In3O7V (space group R3m, No. 160) by r2SCAN meta-GGA => average electron effective mass 0.69 m0
In5La2Zn3 (space group C2, No. 5) by MACE-MPA-0 (machine-learned potential) => atomic volume 25 Å^3/atom
zinc telluride (space group P6_422, No. 181), -2% equibiaxial strain in (10-10) by SG4 => atomic volume 24 Å^3/atom; vs measured: unstrained ZnTe (F-43m): volume = 28.22 Å³/atom (diffraction)
monoclinic Pt3Si, +0.75% equibiaxial strain in (001) by r2SCAN meta-GGA => largest Pt–ligand distance in the first coordination shell 3.138 Å, perpendicular strain ε_⊥ along the (001) normal -0.946 %
Nb2ReS8W (space group Pmm2, No. 25), Pmm2 ordering, 57% unlike pairs by SG4 (remark: doubtful: it includes the strain energy of another functional's geometry) => total energy with respect to the Pmm2 configuration with 0% unlike-atom pairs -108.7 meV per atom
α-cristobalite germanium dioxide, shear strain of +3.6% between the [100] and [001] directions by HSE06 hybrid DFT => ⟨d_NN⟩ 1.735 Å, shortest Ge–X distance (X in the first shell) 1.731 Å, largest Ge–ligand distance in the first coordination shell 1.742 Å
Co2Fe4NiPd (space group Amm2, No. 38) by HSE06 hybrid DFT => magnetization M 2.2 Bohr magnetons per atom
Rh2TiGe (space group Fm-3m) by rSCAN => atomic volume 14 Å^3/atom
OsPbTi (space group Cmcm, No. 63) by v2-sregTM => N(E) within ~0.4 eV of E_F 0.652 states/eV per atom
indium monosulfide (space group P-3m1, No. 164) by PET-OMAD-S+D3(BJ) (machine-learned potential) => modulus of rigidity (Hill average) 23.79 GPa, Young's modulus (Voigt–Reuss–Hill average) 60.09 GPa, elastic tensor component C11 90.87 GPa, elastic tensor component C12 27.42 GPa, elastic tensor component C13 23.30 GPa, elastic tensor component C33 59.10 GPa
Ca4Ag3Ge (space group R-3m), at 3 GPa by r2SCAN meta-GGA => N(E) within ~0.2 eV of E_F 0.405 states/eV per atom
Cr2O5Sr (space group P2_1/m, No. 11) by TASK => maximum site-projected spin moment 2.135 μB
Nb3Se8V (space group P-6m2, No. 187) by rVV10 => magnetization M 0.1 Bohr magnetons per atom
ReS4Se2Ta2 (space group P3m1, No. 156) by r²SCAN+D3(BJ) => formation enthalpy -0.9 eV/atom
CH4N2Se (space group P4/nmm, No. 129), P = 1 GPa by SOGGA11 => directionally averaged hole effective mass (harmonic mean) 2.261 m0
Sr2LaNbO6 (space group C2/m) by MACE-MPA-0 (machine-learned potential) => formation enthalpy -3.1 eV/atom
Au2MgMn (space group Fm-3m, No. 225) by DFT-LDA => magnetization M 1.0 Bohr magnetons per atom
TiZrTaSe6 (space group P3m1), +3% biaxial strain in the (0001) plane by GAM => N(E) within ~0.2 eV of E_F 0.465 states/eV per atom
In5GaAs4Sb2 (space group P3m1) by DFT-LDA => atomic volume 29 Å^3/atom
Rb3NbTe4 (space group I-43m) by MACE-MPA-0 (machine-learned potential) => elastic tensor component C11 29.71 GPa, elastic tensor component C12 7.05 GPa, elastic tensor component C44 -1.50 GPa
PoSe2 (space group C2/m) by rVV10 => bulk elastic modulus 35 GPa
YMn3Al3GaO12 (space group R-3), spins parallel by HISS => calculated energy band gap 5.4 eV
C4H9N5 (space group C2/c), -1.5% biaxial strain in the (001) plane, other dimensions held by r2SCAN meta-GGA (remark: doubtful) => directionally averaged hole effective mass (harmonic mean) 3.516 m0
C6H6In2F2O4 (space group P-1, No. 2), P = 1 GPa by HSE06+D3 => calculated smallest direct gap 4.392 eV
C4H10NO5Re (space group Pca2_1, No. 29), P = 0.5 GPa by HSE06+D3 => atomic volume 9 Å^3/atom; vs measured: C4H10NO5Re (Pca21) at ambient pressure: volume = 9.40 Å³/atom (100 K, diffraction)
CNVZr (space group P4mm, No. 99), using the TiZrCN cell parameters by PBEsol+DMFT => maximum long-time d-shell magnetic moment in the paramagnetic phase 1.120 μB, maximum equal-time d-shell moment 1.988 μB, QP mass enhancement 2.206
S3Se3Sn2Ti (space group R3, No. 146) by MS-PBEl => calculated smallest direct gap 0.764 eV
ZnCdH4F8 (space group F222) by GGA-PBEsol => average electron effective mass 0.47 m0
YRu2Cd3 (space group P6/mmm), at 20 GPa by HISS => atomic volume 17 Å^3/atom
Pb2S3TeZn2 (space group Amm2, No. 38) by GGA-PBEsol => formation enthalpy -0.4 eV/atom
CuIrNi (space group Imma, No. 74), P = 4.5 GPa by PBEsol+DMFT => maximum long-time d-shell magnetic moment in the paramagnetic phase 0.188 μB, maximum equal-time d-shell moment 1.019 μB, QP mass enhancement 1.275
CFe2V (space group Pna2_1, No. 33), -2.25% axial strain in the [100] direction by PBEsol+DMFT => calculated energy band gap 0.0 eV